DFT results

| compound | space group | system | theory | remark | result | experimental value |
|---|---|---|---|---|---|---|
| TiCl3 | - | two-dimensional (2D) nanosheet | DFT (PBE) | - | unit-cell parameter a 6.096 Å; mean nearest-neighbour distance 2.427 Å; thickness between the outermost atoms 2.811 Å | - |
| Ta2NbBiO10 | Pm | - | DFT (PBE) | - | density 6.570 g/cm^3; mean nearest-neighbour distance 1.929 Å; unit-cell parameter a 3.963 Å; b-axis length 3.911 Å; length of lattice vector c 13.43 Å; β (conventional cell) 90.06 ° | - |
| InS | P-6m2 | biaxially strained by +3% in the (0001) plane | DFT-LDA | without LO-TO splitting | maximum zone-center phonon frequency (no LO-TO splitting) 278 cm^-1 | unstrained InS (Pnnm): highest zone-centre phonon = 317.6 cm⁻¹ (single crystal, 300 K, Raman scattering) |
| ordered Si0.5Ge2.5P4 | Pm | at 1.5 GPa | DFT (PBEsol) | - | V/N 21.6 Å³ per atom | - |
| Sn5Ge3 | Cm | Cm order with 75% unlike pairs | DFT (r2SCAN) | - | unit-cell parameter a 16.37 Å; b-axis length 4.397 Å; length of lattice vector c 7.620 Å; density 5.548 g/cm^3; mean nearest-neighbour distance 2.677 Å; β (conventional cell) 117.7 ° | - |
| stannite Ag2CoSnS4 | - | - | DFT (PBE) | - | density of states N(E) averaged over approximately E_F ± 0.2 eV 0.349 states/eV per atom; spin polarisation in the vicinity of the Fermi level -59.29 %; maximum local spin moment 2.041 μ_B | - |
| 1T-PtSe2 | - | uniaxial ε_[1-100] = -3%, ε_⊥ = 0 | LDA (VWN) | - | density of states N(E) averaged over approximately E_F ± 0.2 eV 0.262 states/eV per atom | - |
| Hf3Ge2 | P4/mbm | +3.6% uniaxial strain along [110] | DFT (PBEsol) | - | density of states N(E) averaged over approximately E_F ± 0.2 eV 0.682 states/eV per atom; ΔE vs. the undeformed cell 13.76 meV/atom; longitudinal stress in uniaxial tension (+) or compression (−) 6.293 GPa | - |
| Ba3Ti2ZrO9 | Cmmm | biaxially strained by -2.4% in the (001) plane | DFT (PBE) | - | effective mass of electrons 0.65 m0 | - |
| HfTi3Se8 | Cmmm | - | DFT (PBEsol) | - | theoretical band gap E_g 0.00 eV | - |
| ordered Sn0.25Ge0.75Se | Pm | uniaxial ε_[010] = +1.5%, ε_⊥ = 0 | rev-vdW-DF2 | - | ΔE vs. the undeformed cell 1.200 meV/atom; longitudinal stress in uniaxial tension (+) or compression (−) 1.123 GPa | - |
| In2GaAlSe6 | Cm | - | MACE-MPA-0 (machine-learned potential) | - | frequency of the lowest Γ-point optical mode (negative values denote imaginary frequencies) 35.04 cm^-1 | - |
| Mg2Cu3O5 | R3m | - | rSCAN | - | theoretical band gap E_g 0.00 eV | - |
| Sn4GeS3Te2 | R3m | biaxially strained by +1% in the (0001) plane | DFT (PBE) | - | relative change in the (0001) interplanar spacing -1.276 % | - |
| CuAu-type CuInSe2 | - | biaxially strained by +1% in the (001) plane | DFT (PBEsol) | without LO-TO splitting | maximum zone-center phonon frequency (no LO-TO splitting) 203 cm^-1 | unstrained CuInSe2 (I-42d): highest zone-centre phonon = 212 cm⁻¹ (unpolarised far-infrared reflectivity) |
| TiO2-II | - | - | PET-MAD-S 1.6 (machine-learned potential) | - | V/N 10.2 Å³ per atom | TiO2 (P42/mnm): volume = 10.39 Å³/atom (300 K, diffraction) |
| SrAu2 | P6/mmm | biaxially strained by -0.5% in the (0001) plane | DFT (r2SCAN) | - | frequency of the lowest Γ-point optical mode (negative values denote imaginary frequencies) 48.28 cm^-1 | - |
| AlHf2VO8 | I-4 | - | DFT (PBEsol) | - | effective mass of electrons 2.81 m0 | - |
| InH2F | P4/mmm | -1.5% biaxial strain in the (001) plane, other dimensions held | DFT (PBEsol) | - | mean nearest-neighbour distance 1.929 Å; shortest In–X distance (X in the first shell) 1.855 Å; largest In–ligand distance in the first coordination shell 1.855 Å | - |
| Fe5CuSe6 | R-3 | biaxially strained by +1.5% in the (0001) plane | PW91 | - | net magnetization 0.92 μB/atom | - |
| rock-salt AgCl | - | biaxially strained by -1.5% in the (110) plane | PBE+D3(BJ) | - | ΔE vs. the undeformed cell 1.098 meV/atom; ⟨σ_∥⟩ (tension positive) -0.553 GPa | - |
| YAgTe2 | P-421m | - | DFT (PBE) | - | V/N 30.0 Å³ per atom | - |
| Ba2TiSnO6 | P4/mmm | - | PET-MAD-S 1.6 (machine-learned potential) | - | V/N 13.5 Å³ per atom | - |
| CoNiTe2 | P-3m1 | - | DFT (r2SCAN) | - | frequency of the lowest Γ-point optical mode (negative values denote imaginary frequencies) 86.06 cm^-1 | - |
| ZrSn2S6 | C2/m | -2.25% biaxial strain in the (001) plane | rev-vdW-DF2 | - | effective mass of electrons 0.67 m0 | - |
| In2Te5 | I4/m | uniaxial strain ∥ [001]: +2.25% | DFT-LDA | - | V/N 33.3 Å³ per atom | unstrained In2Te5 (C2/c): volume = 35.19 Å³/atom (diffraction) |
| Mg2SnSiO6 | R3 | - | DFT-LDA | - | theoretical band gap E_g 3.52 eV | - |
| Ba5Nb2V2O15 | P-3m1 | - | DFT (r2SCAN) | - | theoretical E_CBM − E_VBM over the mesh k-points only (may exceed the true E_g, taken as 0 if below 0.1 eV) 2.69 eV | - |
| Fe3Co2Ni | Cmmm | under biaxial strain of +3% in the (001) plane, other dimensions fixed | DFT (PBE) | - | mean nearest-neighbour distance 2.502 Å; shortest Ni–X distance (X in the first shell) 2.512 Å; largest Ni–ligand distance in the first coordination shell 3.022 Å | - |
| cubic BaZrO3 | Pm-3m | - | revPBE | - | Poisson's ratio ν_H in the Hill approximation 0.235; longitudinal acoustic velocity (polycrystalline average) 6.601 km s⁻¹; polycrystalline transverse sound velocity 3.883 km s⁻¹; Debye temperature Θ_D from the average sound velocity 514.8 K | Poisson's ratio = 0.237 (polycrystal, 96% dense, 298 K), Debye temperature = 544 K (from elastic constants, ultrasonic pulse echo) |
| wurtzite SiGe | P63mc | +3.6% biaxial strain in the (0001) plane | vdW-DF-cx | - | frequency of the lowest Γ-point optical mode (negative values denote imaginary frequencies) 64.53 cm^-1 | - |
| Ge2Bi2Te5 | R3m | - | rev-vdW-DF2 | doubtful: the gap is so narrow that the bands may be inverted | effective mass of electrons 0.19 m0 | - |